Calculated properties

magnesium aluminum oxide [No. 122], (312) surface plane by r2SCAN -> surface energy 1.77 J m-2; vs experimental value: MgAl2O4 (spinel, Fd-3m): mean surface energy 1.8 J/m² (surface enthalpy, derived indirectly, oxide melt solution calorimetry)
HfCo2Be [Fm-3m], (311) surface by r2SCAN -> surface energy 2.34 J m-2
Cu₅SSi₂ [No. 63] by r2SCAN -> average volume per atom 13.7 A^3/atom
Ag₂CuO₄Se [No. 2] by r2SCAN+rVV10 -> total magnetic moment per atom 0.00 μB per atom
IrCuSi₂ (iridium copper silicide) [No. 11] by r2SCAN -> average volume per atom 14.3 A^3/atom
intermetallic ThNi₂Al₃ [No. 191] by r2SCAN -> K0 132 GPa
PbSn₃Se₄ (lead tin selenide) [No. 221] by r2SCAN+rVV10 -> ρ 6.67 g/cm³, decomposition energy (negative if stable) 37 meV atom⁻¹, crystal binding energy relative to isolated atoms 3.53 eV atom⁻¹, DOS at the Fermi level 0.01 per eV per atom
AsInTeZn [No. 160], (01-15) surface plane by r2SCAN+rVV10 (remark: may be polar) -> surface energy 0.75 J m-2
AgBi₂GaO₅ (silver bismuth gallium oxide) [No. 2] by r2SCAN+rVV10 -> calculated smallest direct band-gap energy Eg,dir 1.62 eV
Cr₂O₁₂Si₅ [No. 12] by r2SCAN+U -> ρ 2.64 g/cm³, decomposition energy (negative if stable) 99 meV atom⁻¹
YTiO₃ (yttrium titanium oxide) [No. 148] by r2SCAN+U -> calculated energy gap 1.67 eV; vs experimental value: YTiO3 (perovskite, Pnma): band gap 1.0 eV (Mott insulator)
LiBiS2 [R-3m] by r2SCAN+rVV10 -> total magnetic moment per atom 0.00 μB per atom
C₃HBN [No. 164] by r2SCAN+rVV10 -> total magnetic moment per atom 0.00 μB per atom
ZrRuF₈ (zirconium ruthenium fluoride) [No. 66] by r2SCAN+rVV10 -> calculated smallest direct band-gap energy Eg,dir 1.43 eV
Ba₂La₂NbAs₅ (barium lanthanum niobium arsenide) [No. 11] by r2SCAN -> total magnetic moment per atom 0.00 μB per atom
Fe₃NiP₂ (iron nickel phosphide) [No. 26] by r2SCAN -> ΔEf -0.36 eV atom⁻¹
BaIr₂Si₂ (barium iridium silicide) [No. 139], NM calculation by r2SCAN -> ρ 9.56 g/cm³, crystal binding energy relative to isolated atoms 5.75 eV atom⁻¹, DOS at the Fermi level 0.354 per eV per atom
Y₂Fe₃RhGe₄ (yttrium iron rhodium germanide) [No. 115], double counting: fixed, bands: r2scan, kelvin: 600 by r2SCAN+DMFT at 600 K with a fixed double counting, paramagnetic -> energy gap from paramagnetic DMFT 0.0 eV, DMFT mass enhancement 1.37, Sommerfeld coefficient γ per formula unit from DMFT 18.9 mJ/(mol K²), largest dynamically screened local magnetic moment along a single axis in the paramagnetic phase (DMFT) 0.37 μ_B, largest DMFT instantaneous on-site magnetic moment (z component) 1.76 μ_B
Sc₂AlN₃ (scandium aluminum nitride) [No. 156], NM calculation by r2SCAN -> average volume per atom 11.1 A^3/atom
intermetallic Zr₃Co₂Pd₂Sn₃ [No. 119] by r2SCAN (remark: the magnetic order is undecided) -> total magnetic moment per atom 0.24 μB per atom
AuNbSbTe4 [P21/c] by r2SCAN+rVV10 -> ΔEf -0.26 eV atom⁻¹
S₆Sb₂Si₃ [No. 2] by r2SCAN+rVV10 -> ΔEf -0.59 eV atom⁻¹
InAlSn₃N₄ (indium aluminum tin nitride) [No. 156] by r2SCAN+rVV10 (remark: the magnetic order is undecided) -> total magnetic moment per atom 0.05 μB per atom
PdZrF₈ (palladium zirconium fluoride) [No. 14] by r2SCAN+rVV10 -> average volume per atom 12.6 A^3/atom
dimolybdenum carbide [No. 162] by r2SCAN -> K0 311 GPa; vs experimental value: Mo2C (Pbcn): bulk modulus 307 GPa (by high-pressure x-ray diffraction)
LaRuF₇ (lanthanum ruthenium fluoride) [No. 19] by r2SCAN+rVV10 (remark: the magnetic order is undecided) -> maximum atomic magnetic moment μ_max 1.15 μ_B, spontaneous magnetization 0.20 T, E(lowest non-FM order) − E(FM) 0.0 meV per magnetic atom
rhombohedral bismuth(III) selenide [No. 166] by r2SCAN+rVV10 -> average volume per atom 29.1 A^3/atom; vs experimental value: volume 28.38 Å³/atom (diffraction)
ErHOSe [No. 11] by r2SCAN+rVV10 -> ΔEf -2.23 eV atom⁻¹
MnFeF5 [P-1] by r2SCAN+U -> total magnetic moment per atom 0.00 μB per atom
LaNiB [P-1] by r2SCAN -> total magnetic moment per atom 0.00 μB per atom
Fe₃RhGe₄ (iron rhodium germanide) [No. 146] by r2SCAN -> maximum atomic magnetic moment μ_max 2.23 μ_B, spontaneous magnetization 0.00 T, magnitude of the spin polarisation of the Fermi-level density of states 0.00 %, E(lowest non-FM order) − E(FM) -27 meV per magnetic atom
V₅Mn₄Al₂Si (vanadium manganese aluminum silicide) [No. 164] by r2SCAN -> ΔEf -0.34 eV atom⁻¹